First-principles data

[DFT (PBEsol)] In₂GaAlO₆ (space group No. 8), under uniaxial strain of -1% in the [010] direction: lattice constant a = 12.19 Å, b-axis length = 3.096 Å, lattice parameter c = 6.404 Å, calculated density = 6.046 g cm⁻³, nearest-neighbor distance averaged over all atoms = 1.932 Å, minimum distance from In to its nearest neighbors = 1.992 Å
[PBE+U] Sr₃MnGaO₆ (space group No. 15): lattice constant a = 9.334 Å, b-axis length = 9.819 Å, lattice parameter c = 6.716 Å, β (conventional cell) = 94.00 degrees
[DFT (PBEsol)] KCd4P3 (space group R-3m): lattice constant a = 4.328 Å, lattice parameter c = 35.11 Å, calculated density = 5.087 g cm⁻³, nearest-neighbor distance averaged over all atoms = 2.673 Å; vs observed: a = 4.353, c = 35.381 Å (200 K, diffraction)
[r2SCAN meta-GGA] Sn₃Ge₃N₈ (space group No. 5), under uniaxial strain of +1% in the [100] direction: lattice constant a = 10.12 Å, b-axis length = 7.144 Å, lattice parameter c = 7.039 Å, calculated density = 6.210 g cm⁻³, nearest-neighbor distance averaged over all atoms = 1.889 Å, minimum distance from Sn to its nearest neighbors = 2.016 Å
[DFT (PBEsol)] MgCu₂ (space group No. 227), at 10 GPa: lattice constant a = 6.760 Å, calculated density = 6.511 g cm⁻³, nearest-neighbor distance averaged over all atoms = 2.527 Å, minimum distance from Cu to its nearest neighbors = 2.390 Å, maximum first-shell Cu–neighbour separation r_max = 2.390 Å, relative volume variation = -7.651 %; vs observed: MgCu2 (Fd-3m) at ambient pressure: density 5.76 g/cm³ (single crystal, 298 K); MgCu2 (cubic Laves, MgCu2 type, Fd-3m) at ambient pressure: a = 7.05 Å
[DFT (PBEsol)] Hf3Ni2Si3 (space group Cmcm), -3% biaxial strain in the (001) plane: lattice constant a = 3.697 Å, b-axis length = 9.444 Å, lattice parameter c = 13.11 Å, calculated density = 10.70 g cm⁻³, nearest-neighbor distance averaged over all atoms = 2.403 Å, minimum distance from Ni to its nearest neighbors = 2.214 Å; vs observed: Hf3Ni2Si3 (Cmcm): a = 3.831, b = 9.862, c = 13.003 Å (diffraction, on the paper's own axes); unstrained Hf3Ni2Si3 (orthorhombic, Cmcm): density 9.97 g/cm³ (X-ray density, X-ray diffraction)
[DFT (PBE)] ScInGa2O6 (space group R3), +0.8% biaxial strain in the (0001) plane: lattice constant a = 5.319 Å, lattice parameter c = 14.02 Å, calculated density = 5.733 g cm⁻³, nearest-neighbor distance averaged over all atoms = 2.037 Å, minimum distance from In to its nearest neighbors = 2.123 Å, maximum first-shell In–neighbour separation r_max = 2.314 Å
[DFT (PBEsol)] cubic perovskite CsCaF₃: lattice constant a = 4.487 Å, calculated density = 4.229 g cm⁻³, nearest-neighbor distance averaged over all atoms = 2.429 Å, minimum distance from Ca to its nearest neighbors = 2.243 Å, maximum first-shell Ca–neighbour separation r_max = 2.243 Å; vs observed: a = 4.522 Å (perovskite)
[DFT (PBEsol)] MoAl₂B₂ (space group No. 44): lattice constant a = 3.182 Å, b-axis length = 7.076 Å, lattice parameter c = 5.492 Å, calculated density = 4.607 g cm⁻³, nearest-neighbor distance averaged over all atoms = 2.025 Å
[DFT-LDA] Cd3ZnS4 (space group P3m1), -1.2% biaxial strain in the (0001) plane: lattice constant a = 3.922 Å, lattice parameter c = 13.25 Å, calculated density = 4.993 g cm⁻³, nearest-neighbor distance averaged over all atoms = 2.404 Å, minimum distance from S to its nearest neighbors = 2.285 Å, maximum first-shell S–neighbour separation r_max = 2.479 Å
[DFT (PBEsol)] Hf₃Ti₂N₅ (space group No. 166), under uniaxial strain of -1% in the [0001] direction: lattice constant a = 3.125 Å, lattice parameter c = 37.34 Å, calculated density = 11.06 g cm⁻³, nearest-neighbor distance averaged over all atoms = 2.178 Å, minimum distance from N to its nearest neighbors = 2.151 Å, maximum first-shell N–neighbour separation r_max = 2.238 Å
[rev-vdW-DF2] AlB₃N₂As₂ (space group No. 25): lattice constant a = 3.165 Å, b-axis length = 6.302 Å, lattice parameter c = 5.501 Å, calculated density = 3.591 g cm⁻³, nearest-neighbor distance averaged over all atoms = 1.635 Å
[DFT (PBEsol)] chalcopyrite AgInSe2 (space group I-42d), at 6 GPa: lattice constant a = 5.904 Å, lattice parameter c = 11.46 Å, calculated density = 6.331 g cm⁻³, nearest-neighbor distance averaged over all atoms = 2.527 Å, minimum distance from Ag to its nearest neighbors = 2.522 Å, maximum first-shell Ag–neighbour separation r_max = 2.522 Å; vs observed: AgInSe2 (chalcopyrite, I-42d) at ambient pressure: a = 6.095, c = 11.69 Å (298 K), density 5.8 g/cm³
[DFT (PBE)] In₂GaAs₃ (space group No. 44), -1% (001) biaxial strain: lattice constant a = 4.224 Å, b-axis length = 12.68 Å, lattice parameter c = 6.103 Å, calculated density = 5.327 g cm⁻³, nearest-neighbor distance averaged over all atoms = 2.550 Å, minimum distance from As to its nearest neighbors = 2.490 Å
[DFT (PBE)] Li₃Fe₃NbO₈ (space group No. 166), under uniaxial strain of -0.75% in the [0001] direction: lattice constant a = 6.036 Å, lattice parameter c = 14.80 Å, calculated density = 4.367 g cm⁻³, nearest-neighbor distance averaged over all atoms = 2.054 Å, minimum distance from Nb to its nearest neighbors = 1.994 Å, maximum first-shell Nb–neighbour separation r_max = 1.994 Å
[DFT (PBEsol)] full-Heusler CrCo₂Al, +1.5% (111) biaxial strain: lattice constant a = 5.678 Å, calculated density = 7.144 g cm⁻³, nearest-neighbor distance averaged over all atoms = 2.419 Å, minimum distance from Co to its nearest neighbors = 2.417 Å, maximum first-shell Co–neighbour separation r_max = 2.473 Å, lattice strain Δd/d0 of the (111) planes = -0.779 %; vs observed: unstrained CrCo2Al (L21, Fm-3m): a = 5.74 Å